CuMgO2 [Cmme] was studied in r²SCAN, where its V/N equals 9.4 Å^3/atom.
Within r²SCAN, Mg2SnN [#194] is found to have a V/N of 16.8 Å^3/atom.
Y5Cu2 [#15] was studied in r²SCAN, where its V/N equals 26.7 Å^3/atom.
YGa2 [#191] was studied in r²SCAN, where its V/N equals 20.8 Å^3/atom. In experiments on it, the volume is 21.05 Å³/atom (diffraction).
GdV2O4 [Imma] was studied in HSE, where its V/N equals 11.5 Å^3/atom.
MAX-phase Zr2InN was studied in LDA, where its V/N equals 16.6 Å^3/atom.
TlTiWO5F [Ima2] was studied in HSEsol, where its V/N equals 14.8 Å^3/atom.
ZnSiBi2 [#122] was studied in r²SCAN, where its V/N equals 30.6 Å^3/atom.
Within r²SCAN, LaAg [#62] is found to have a V/N of 28.6 Å^3/atom. In the lab, LaAg (Pm-3m) shows a volume of 26.58 Å³/atom (diffraction).
GdMgNi3B [#191] was studied in r2SCAN+rVV10, where its V/N equals 13.6 Å^3/atom.
Within r²SCAN, LaMg4Rh2 [#136] is found to have a V/N of 20.5 Å^3/atom.
Within r2SCAN+rVV10, YPd5Sn [#123] is found to have a V/N of 17.7 Å^3/atom.
TiCoSi [#189] was studied in r²SCAN, where its V/N equals 12.8 Å^3/atom.
Within r2SCAN+D4, Al8C32PN15H32Br24 [#1] is found to have a V/N of 15.7 Å^3/atom.
Within r²SCAN, Ni47Ge16Si [I4/mmm] is found to have a V/N of 11.1 Å^3/atom.
Sc5Si4 [#64] was studied in r²SCAN, where its V/N equals 19.3 Å^3/atom.
Within r2SCAN+rVV10, AuGe2As3 [#9] is found to have a V/N of 23.4 Å^3/atom.
LaCd3As3 [#40] was studied in r²SCAN, where its V/N equals 26.4 Å^3/atom.
Within r²SCAN, SrP [#189] is found to have a V/N of 28.5 Å^3/atom. When it is measured, the volume is 28.14 Å³/atom (diffraction).
BaCaNdBiO6 [#2] was studied in r²SCAN, where its V/N equals 15.7 Å^3/atom.
Bi2TeO6 [#64] was studied in HSE06+D3, where its V/N equals 13.0 Å^3/atom.
zircon-type LaVO4 was studied in r2SCAN+rVV10, where its V/N equals 15.0 Å^3/atom. Experiment gives LaVO4 (P21/c) a volume of 13.91 Å³/atom (diffraction).
Within r2SCAN+rVV10, HgInGaSe4 [I-4] is found to have a V/N of 27.4 Å^3/atom.
Within r2SCAN+U+rVV10, CuVO4 [#74] is found to have a V/N of 10.6 Å^3/atom.